Computed values

Experiment gives AlTaO4 (C2/m) a volume of 11.73 Å³/atom (diffraction). Within PET-OMAD-S (machine-learned potential), cubic aluminum tantalate [F-43m] is found to have a volume per atom of 23.8 Å3/atom.